BaMgBiF (P4/nmm): theory against experiment

Lattice constant a
- calculated, HSE: 4.646 Å
- calculated, r²SCAN: 4.667 Å
- experiment: 4.636 Å (LaOAgS-type (1111) tetragonal, 293 K, powder XRD)

Band gap
- calculated, r2SCAN+D3(BJ)-ATM: 1.37 eV
- calculated, AM05: 1.15 eV
- calculated, DD-r2SCANH: 1.86 eV
- calculated, MS2: 1.00 eV
- calculated, r²SCAN: 1.38 eV
- calculated, TM: 0.93 eV
- calculated, DFT-LDA: 1.00 eV
- calculated, HISS+SOC: 1.08 eV
- calculated, GGA-PBEsol: 0.97 eV
- calculated, r2SCAN+rVV10: 1.35 eV
- calculated, revTPSS: 0.92 eV
- calculated, PBEsol0: 2.21 eV
- calculated, HSE: 1.50 eV
- calculated, PBE0: 2.23 eV
- experiment: 0.9 eV (LaOAgS-type (1111) tetragonal, powder, diffuse reflectance)

Lattice constant c
- calculated, HSE: 9.971 Å
- calculated, r²SCAN: 9.882 Å
- experiment: 9.86 Å (LaOAgS-type (1111) tetragonal, 293 K, powder XRD)